DFT results

We ran r²SCAN+U on Na2MnGeF6 [R3] and found that its paramagnetic Curie–Weiss temperature is -0.21 K.
When CuInS2 [Pna21] is calculated with DFT (r2SCAN), the conduction-band effective mass along c is 0.098 m0, the b-axis electron effective mass is 0.11 m0 and the effective mass of electrons along the crystallographic a axis is 0.11 m0. As measured, CuInS2 (I-42d) has an electron mass of 0.16 m_e.
When Pd$_{8}$Ga$_{2}$Se [C2/m, monoclinic] is calculated with DFT (r2SCAN), the volume-specific absorption cross-section σ$_{abs}$/V of a small sphere in H₂O (400–700 nm) is 17 μm²/μm³ and the volume-specific absorption cross-section σ$_{abs}$/V of a small sphere in H₂O (700–1350 nm) is 6.0 μm²/μm³.
We ran r²SCAN+U on groutite (MnO(OH)) and found that its principal EFG component V$_{zz}$ at the Mn site is 2.20 ×10²¹ V/m², its asymmetry parameter of the electric field gradient at Mn is 0.18, its modulus of the manganese nuclear quadrupole coupling e²Qq/h is 17.6 MHz, its position of the highest-frequency peak in the manganese NQR spectrum is 5.24 MHz, its principal EFG component V$_{zz}$ at the H site is 2.56 ×10²¹ V/m² and its asymmetry parameter of the electric field gradient at H is 0.02.